{"formula": "RuCo3Si4", "sg": "R3, rhombohedral", "xc": "LAK", "remark": "doubtful", "DOS near EF (about ±0.4 eV) [states/eV per atom]": 0.250, "spin polarisation near the Fermi level [%]": 3.01}
{"formula": "(010)-oriented HZO surface", "sg": "Pc, monoclinic", "case": "5.2 Å film", "xc": "DFT (PBEsol)", "average nearest-neighbor distance [Å]": 1.996, "height difference between the highest and lowest nuclei in the film [Å]": 4.499, "shortest interatomic distance [Å]": 1.987}
{"formula": "InGa4As5", "sg": "R3m, rhombohedral", "xc": "DFT (PBEsol)", "V/N [A^3/atom]": 23.7}
{"formula": "MgHgSi2S6", "sg": "R3, rhombohedral", "xc": "WC", "V/N [A^3/atom]": 18.7}
{"formula": "CdI2-type FeBr2", "sg": "P-3m1", "case": "sheet, 4 layers", "xc": "DFT-LDA", "DOS near EF (about ±0.2 eV) [states/eV per atom]": 1.265, "spin polarisation near the Fermi level [%]": -100, "largest local magnetic moment (spin contribution) [μ_B]": 3.328}
{"formula": "GeSi2N4", "sg": "P21/m, monoclinic", "xc": "MACE-MPA-0 (machine-learned potential)", "V/N [A^3/atom]": 11.2}
{"formula": "Sn4Se5S3", "sg": "Cm, monoclinic", "case": "freestanding sheet, 3 layers", "xc": "DFT-LDA", "remark": "doubtful", "valence band maximum below the vacuum level [eV]": 6.16}
{"formula": "Nb5CN4", "sg": "I4/m, tetragonal", "xc": "DFT (PBEsol)", "lowest optical phonon frequency at Γ (imaginary shown as negative) [cm^-1]": 89.03}
{"formula": "Al2Cu", "sg": "P-3m1, trigonal", "case": "Sn_Al defect, 1 in 18", "xc": "DFT (PBE)", "energy of substitution [eV]": 1.00}
{"formula": "strontium magnesium fluoride", "sg": "Cmc21, orthorhombic", "case": "Na_Mg defect, 1 in 4", "xc": "DFT (PBE)", "lattice parameter a [Å]": 4.000, "cell parameter along the b axis [Å]": 14.86, "length of lattice vector c [Å]": 5.765, "average bond length at the dopant site (6 nearest neighbors) [Å]": 2.248, "change in average atomic volume [%]": 2.626}
{"formula": "bismuth selenochloride", "sg": "Pnma, orthorhombic", "case": "Vac_Cl (q = 0) defect, 24-atom cell, from the pure elements", "xc": "PET-OMat-S (machine-learned potential)", "defect formation enthalpy ΔHf [eV]": 2.37}
{"formula": "Cs2IBr", "sg": "I4/mmm", "case": "S substituting for Br, under -0.8% of biaxial strain in the (001) plane, 1 in 8", "xc": "DFT (PBEsol)", "lattice parameter a [Å]": 6.165, "length of lattice vector c [Å]": 8.844, "average bond length at the dopant site (8 nearest neighbors) [Å]": 3.773, "change in average atomic volume [%]": 0.155}
{"formula": "TiTaNbC3", "sg": "I4mm", "case": "(110) surface, 4.4 Å film", "xc": "MACE-MPA-0 (machine-learned potential)", "surface energy σ [J/m²]": 2.01}
{"formula": "scandium aluminate", "sg": "R3c, rhombohedral", "case": "Vac_O (q = 0) defect, 70-atom cell, from the pure elements", "xc": "RPBE", "remark": "doubtful: it includes the strain energy of another functional's geometry", "defect formation enthalpy ΔHf [eV]": 6.33}
{"formula": "(11-20)-oriented TaNbN surface", "sg": "P3m1, trigonal", "case": "6.2 Å film", "xc": "DFT (PBEsol)", "work function Φ [eV]": 3.68}
{"formula": "MnV3Al2B4", "sg": "Cm", "xc": "DFT (PBEsol)", "V/N [A^3/atom]": 9.7}
{"formula": "ZrSnGeSiO8", "sg": "Imm2", "xc": "DFT (PBEsol)", "ρ [g/cc]": 5.752, "average nearest-neighbor distance [Å]": 1.864, "lattice parameter a [Å]": 6.451, "cell parameter along the b axis [Å]": 6.481, "length of lattice vector c [Å]": 6.059, "mean separation ⟨d⟩ between tin and its 6 closest neighbors [Å]": 2.056}
{"formula": "GeSe2", "sg": "Fdd2", "case": "(100) surface, 12.7 Å film", "xc": "revTPSS", "calculated Eg (direct) [eV]": 1.268, "lab value": "bulk GeSe2 (P21/c): band gap = 2.74 eV (at an unstated temperature)"}
{"formula": "InB2PAs2", "sg": "P3m1", "case": "Si substituting for B (next to 4 As), 1 in 8", "xc": "PET-OMAD-S (machine-learned potential)", "energy of substitution [eV]": 0.23}
{"formula": "MgAgAs-type YAuPb", "case": "Y_Pb (q = 0) defect, 24-atom cell", "xc": "r2SCAN meta-GGA", "remark": "doubtful", "DOS near EF (about ±0.4 eV) [states/eV per atom]": 0.240}
{"formula": "YSc2In2N5", "sg": "R3m, rhombohedral", "xc": "TPSS", "remark": "doubtful: it includes the strain energy of another functional's geometry", "E_form [eV per atom]": -1.05}
{"formula": "(001)-oriented sodium lanthanum oxide surface", "sg": "I41/amd, tetragonal", "case": "8.5 Å film", "xc": "DFT (PBE)", "remark": "doubtful: the cell isn't fully relaxed", "E_vac − E_CBM [eV]": 1.12}
{"formula": "Ti4N4SO", "sg": "Cm", "xc": "PBEsol+U", "electron effective mass [m_0]": 0.93}
{"formula": "InBTeF4", "sg": "F-43m, cubic", "case": "As_Te defect, 1 in 4", "xc": "DFT (PBE)", "energy of substitution [eV]": 1.43}
{"formula": "rock-salt TaC", "sg": "Fm-3m", "xc": "revPBE", "remark": "doubtful: it includes the strain energy of another functional's geometry", "E_form [eV per atom]": -0.63, "lab value": "formation enthalpy = -34 kcal/mol (298 K)"}
{"formula": "(100)-oriented Zn2BVAs4 surface", "sg": "I-4, tetragonal", "case": "13.4 Å film", "xc": "PW91", "remark": "doubtful: it includes the strain energy of another functional's geometry", "surface energy σ [J/m²]": 0.98}
{"formula": "orthorhombic tridymite (SiO2)", "sg": "C2221", "case": "neutral O vacancy (site 3 of 3), 36-atom cell", "xc": "DFT (PBE)", "mean radial displacement of the defect's first coordination shell (positive outward) [Å]": -0.305, "maximum atomic displacement in the host lattice [Å]": 0.698}
{"formula": "In3GaN2As2", "sg": "Fmm2, orthorhombic", "xc": "PET-OMat-S (machine-learned potential)", "longitudinal sound velocity vl (polycrystalline) [km s⁻¹]": 4.510, "shear sound speed (polycrystalline) [km s⁻¹]": 2.368, "elastic Debye temperature θD [K]": 286.8}
{"formula": "InGaSeTe", "sg": "R3m, rhombohedral", "case": "freestanding sheet, 2 layers", "xc": "HSE06 hybrid DFT", "calculated Eg (direct) [eV]": 0.931}
{"formula": "NiPt", "sg": "R-3m, rhombohedral", "xc": "DFT (PBEsol)", "lattice parameter a [Å]": 2.677, "length of lattice vector c [Å]": 12.56, "ρ [g/cc]": 16.21, "average nearest-neighbor distance [Å]": 2.603, "shortest interatomic distance [Å]": 2.603}
{"formula": "boron nitride", "sg": "P-6m2, hexagonal", "xc": "DFT-LDA", "remark": "doubtful", "harmonic mean of the directional hole effective masses [m_0]": 0.891}
{"formula": "Tl3Al3P3SbAs2", "sg": "P31m, trigonal", "case": "Vac_As (q = 0) defect, 36-atom cell, from the pure elements", "xc": "DFT (PBEsol)", "defect formation enthalpy ΔHf [eV]": 2.85}